First-principles data

crystal, symmetry, method, remark, bulk modulus K [GPa], measured
Ti2TaNbNi2Ga10, "I4/mmm, No. 139", DFT-PBEsol, -, 123, -
MnPd7, "R-3m, No. 166", PET-OMat-S (machine-learned potential), -, 145, -
Ti2GaN, "R-3m, No. 166", DFT-PBEsol, -, 167, "Ti2GaN (P63/mmc): bulk modulus = 189 GPa (powder, synchrotron XRD in a diamond anvil cell to 50 GPa)"
BaLa2Co, "R-3m, No. 166", hybrid DFT (HSE06), -, 21, -
Sr2Sc2Se5, "Ima2, No. 46", PET-OMAD-S (machine-learned potential), -, 45, -
Mg4Pd3Cu, "R-3m, No. 166", hybrid DFT (HSE06), -, 88, -
AlB6As7, "R3, No. 146", GFN1-xTB (tight binding), -, 137, -
Lu2N, "P6_3mc, No. 186", PET-OMat-S (machine-learned potential), -, 81, -
Sc2TiP3, "P-3m1, No. 164", MACE-MPA-0 (machine-learned potential), -, 106, -
BeMg3S4, "I-42m, No. 121", PET-OMAD-S (machine-learned potential), -, 63, -
La4RhLi3, "Pmm2, No. 25", DFT-PBEsol, -, 24, -
CoNi3GeSi3, "R3, No. 146", DFT-PBEsol, -, 200, -
CaTaNO2, "P4mm, No. 99", HISS+SOC, -, 114, -
Ru3Ni2, R-3m, MACE-MPA-0 (machine-learned potential), -, 250, -
TiFe4Ir, "F-43m, No. 216", DFT (r2SCAN), doubtful, 189, -
AgIrPt4Al8, "P2/m, No. 10", DFT-PBEsol, -, 165, -
CaZrN2O8, P-3, DFT-PBEsol, -, 59, -
PbSi4, Imm2, DFT-PBEsol, -, 72, -
Sr2LaInTe4, "P2/m, No. 10", PBEsol+D3, -, 39, -
CrIr4, I4/m, MACE-MPA-0 (machine-learned potential), -, 362, -
SnTe3, "P4/mmm, No. 123", MACE-MPA-0 (machine-learned potential), -, 37, -
Ca4P2BrI, "R-3m, No. 166", DFT (r2SCAN), -, 37, -
rhombohedral Lu6MoO12, -, hybrid DFT (HSE06), -, 160, -
Y6ScInN8, "P2/m, No. 10", PET-OMat-S (machine-learned potential), -, 157, -
MgSn2ZnTe4, "P2/m, No. 10", BEEF-vdW, -, 40, -
Cd4S2SeTe, "I-42m, No. 121", Stillinger-Weber (force field), -, 54, -
CdHg7S6Se2, P3m1, Stillinger-Weber (force field), -, 63, -
Ni4Ga3Ge, R3, MACE-MPA-0 (machine-learned potential), -, 150, -
WNi3, "P6_3/mmc, No. 194", PET-OMat-S (machine-learned potential), -, 242, -
CdHfO3, "R-3, No. 148", MACE-MPA-0 (machine-learned potential), -, 135, -
ZrNbCoSi2, "I-4m2, No. 119", SevenNet-l3i5 (machine-learned potential), -, 161, -
chalcopyrite CuGaS2, -, DFT-PBEsol, -, 87, "bulk modulus = 96 GPa (gallite, isothermal, static compression)"